First-principles data

Crystal; Space group; Case; Theory; Calculated smallest direct gap [eV]; expt.
AlGaInP3; P3m1, trigonal; using the InGaAlAs3 cell parameters; HSEsol; 1.381; -
Ga4Se3S; P3m1, trigonal; -; PBEsol+D3; 0.941; -
AlLiS2; P3m1, trigonal; -; HSE03; 2.360; -
orthorhombic GeS; Pnma, orthorhombic; uniaxially strained by +2% along [001]; rev-vdW-DF2; 1.231; unstrained GeS (Pnma): smallest direct gap 1.7 eV (single crystal, 20 K, photoreflectance)
Pb3SSe2; P-3m1, trigonal; -; HSE06; 0.897; -
3C-SiC; F-43m, cubic; -; LAK; 5.527; smallest direct gap 6.0 eV (cubic, 300 K)
rock salt SrTe; Fm-3m, cubic; -3.6% biaxial (111) strain at constant perpendicular cell length; PBE+D3; 2.133; unstrained SrTe (Fm-3m): smallest direct gap 3.6 eV (optical spectroscopy)
SnGe2SiO8; Pmmm, orthorhombic; +0.75% (001) biaxial strain; PBE0@PBE; 3.701; -
TiSiO4; F-43m, cubic; -; GW (G0W0@PBE); 7.160; -
CsCl-type CsI; -; -; HSE06@PBE; 4.667; band gap 6.1 eV (300 K, Tl-activated scintillator)
RbLiTa2O6; R32; at 5 GPa; PBE0@PBE; 4.952; -
Mo2W2Te5SSe2; Cm, monoclinic; +2.4% biaxial (100) strain at constant perpendicular cell length; r²SCAN+rVV10; 0.792; -
Mo4S5Se3; P3m1; +2.4% biaxial strain in the (0001) plane; HSE06@PBE; 1.603; -
Ti2PbBaO6; Pmm2, orthorhombic; uniaxially strained by +2% along [001]; PBE; 2.290; -
SbFeO3; R3c, rhombohedral; -; PBE+U; 2.120; -
NaH2OCl; Cmcm, orthorhombic; at p = 3 GPa; HSE06@PBE; 7.045; -
Mo2WS6; Cm, monoclinic; uniaxial [010] strain of +1.5%, laterally clamped; HSE06@PBE; 1.823; -
LiBGeO4; I-4; -; HSE06@PBE; 6.713; -
tetragonal rutile SnO2; -; uniaxially strained by +1.5% along [001]; HSE06@PBE; 2.234; SnO2 (P42/mnm): band gap 3.5 eV (n-type electrode)
ringwoodite (Mg2SiO4); -; uniaxially strained by -2.4% along [110]; HSE06@PBE; 7.004; unstrained Mg2SiO4 (forsterite, olivine, Pnma): band gap 8.8 eV (approximate)
SiO2; C2221, orthorhombic; uniaxially strained by +1% along [001]; GW (G0W0@PBE); 8.785; unstrained SiO2 (P42/mnm): optical gap 8.75 eV (single crystal, 290 K, optical absorption threshold)
baddeleyite-type HfO2; -; -1.5% (100) biaxial strain; PBE0; 6.341; unstrained HfO2 (monoclinic, P21/c): smallest direct gap 5.61 eV (powder, 300 K, diffuse reflectance)
Hf2SrBaO6; Fm-3m, cubic; +1.5% (001) biaxial strain; PBEsol; 3.577; -
SrCeO3; P3m1; -3% biaxial strain in the (0001) plane, other dimensions held; PBEsol0; 4.542; -
W3MoS8; P-6m2; +1.2% uniaxial strain along [0001]; GFN1-xTB (tight binding); 1.035; Mo0.25W0.75S2 (alloy, P63/mmc): optical gap 1.9 eV (1 layer, reflectance contrast at room temperature)
Sc2Ge2Te5; P-3m1, trigonal; +1.6% (10-10) biaxial strain; HSE06; 1.106; -
GeSnO4; Cmmm, orthorhombic; -; GW (G0W0@LDA); 2.863; -
SrTe2; Pa-3, cubic; -; PBEsol+D3(BJ); 1.665; -
3C-GaP; -; -; HSE06@PBE; 2.804; smallest direct gap 2.76 eV (E0 transition)
TiPbO3; P4mm, tetragonal; -; GW (G0W0@PBEsol); 3.959; -
ilmenite-type ZnSiO3; R-3; -; PBE; 4.222; -
S; P3221; +3% uniaxial strain along [1-100]; GW (G0W0@PBE); 3.257; -